Computed values

Crystal & Space group & System & Method & Remark & Result & experiment \\
\hline
ZrSi$_5$N$_8$ & No. 6 & on the lattice of GeSi5N8 & DFT-PBEsol & doubtful & electron effective mass m* 1.03 m0 & - \\
SnNi$_2$Hf$_2$ & No. 136 & - & DFT-PBE & - & unit-cell parameter a 7.070 Å; c-axis length 6.748 Å & a = 7.031, c = 6.761 Å (X-ray diffraction) \\
HfMo2N3 & C2/m & C2/m order with 50% unlike pairs & PET-MAD-S 1.6 (machine-learned potential) & - & mean atomic volume 10.8 Å3/atom & - \\
Sn$_2$Ba$_3$ & No. 96 & -1.5% uniaxial strain along [001] & MACE-MPA-0 (machine-learned potential) & - & mean atomic volume 39.7 Å3/atom & - \\
Al$_6$GaN$_7$ & No. 160 & -0.5% biaxial strain in the (0001) plane & SevenNet-l3i5+D3(BJ) (machine-learned potential) & - & E$_{strained}$ − E$_{unstrained}$ 0.810 meV/atom; average in-plane stress (σ$_{xx}$ + σ$_{yy}$)/2 (tensile > 0) -2.479 GPa & - \\
Mn2Ni2N & Cmmm & at 12 GPa & PW91 & - & magnetic moment per atom 1.17 μ_B/atom & - \\
TiHfPb$_2$O$_6$ & No. 225 & - & DFT (LDA) & - & mean atomic volume 12.6 Å3/atom & - \\
InGaAl2N4 & P-42m & +1.6% uniaxial strain along [001] & DFT (LDA) & - & directional harmonic mean hole mass ⟨1/m$_h$*⟩⁻¹ 0.481 m0 & - \\
GeSSe & - & two-dimensional (2D) nanosheet & GLLB-SC & - & directional harmonic mean hole mass ⟨1/m$_h$*⟩⁻¹ 0.643 m0 & - \\
PbGeSi$_2$O$_8$ & No. 156 & - & revTPSS & doubtful: it includes the strain energy of another functional's geometry & ΔE$_f$ -1.79 eV per atom & - \\
YAgCs$_2$Cl$_6$ & No. 225 & -1% biaxial strain in the (001) plane & DFT (LDA) & - & E$_{strained}$ − E$_{unstrained}$ 1.207 meV/atom; average in-plane stress (σ$_{xx}$ + σ$_{yy}$)/2 (tensile > 0) -0.711 GPa & - \\
WMo3 & Cmmm & - & DFT (r2SCAN) & without LO-TO splitting & highest phonon wavenumber at q = 0 (without LO–TO splitting) 262 1/cm & - \\
zircon (ZrSiO$_4$) & - & +1.5% biaxial strain in the (001) plane & DFT-PBEsol & - & mean atomic volume 11.2 Å3/atom & unstrained ZrSiO4 (I41/amd): volume 10.97 Å³/atom (diffraction) \\
Ni10Zn3Si3 & Amm2 & +1.5% biaxial strain in the (010) plane, other dimensions held & DFT-PBEsol & - & calculated E$_g$ 0.00 eV & - \\
VZrC$_2$ & No. 123 & +3% biaxial strain in the (001) plane & DFT-PBE & - & mean atomic volume 11.7 Å3/atom & - \\
NbHf$_2$CN$_2$ & No. 107 & - & MACE-MPA-0 (machine-learned potential) & - & elastic constant C$_{44}$ 110.8 GPa; VRH Poisson's ratio 0.285; polycrystalline P-wave velocity 6.380 km s⁻¹; speed of sound (shear waves, polycrystal) 3.497 km s⁻¹; Debye temperature derived from elastic moduli 511.8 K & - \\
Zn$_3$Ag & No. 187 & +2.4% biaxial strain in the (0001) plane & PBE+D4 & doubtful & density of states within about 0.2 eV of the Fermi energy 0.230 states/eV per atom; average v$_F$ 11.39 10⁵ m/s; E$_{strained}$ − E$_{unstrained}$ 7.683 meV/atom & - \\
In5GaSe6 & - & sheet & DFT-PBE & doubtful & conduction band minimum below the vacuum level 4.26 eV & - \\
TiWO$_4$ & No. 14 & - & MACE-MPA-0 (machine-learned potential) & - & lowest optical phonon frequency at Γ (imaginary shown as negative) -108.0 1/cm & - \\
InB$_2$N$_2$P & No. 156 & - & PET-OMAD-S (machine-learned potential) & - & mean atomic volume 11.0 Å3/atom & - \\
CuO & No. 129 & - & vdW-DF-C09 & doubtful: it relaxed to a cell whose proportions differ from the given one's by over 8% & density of states within about 0.4 eV of the Fermi energy 0.521 states/eV per atom & - \\
FeMgBaH$_6$ & No. 216 & - & SevenNet-0 (machine-learned potential) & - & ΔE$_f$ -0.33 eV per atom & - \\
MoWS$_2$Se$_2$ & No. 156 & - & optB88-vdW & - & mean atomic volume 20.0 Å3/atom & - \\
InBSb$_2$ & No. 115 & -1.5% uniaxial strain along [001] & DFT-PBEsol & - & mean atomic volume 25.3 Å3/atom & - \\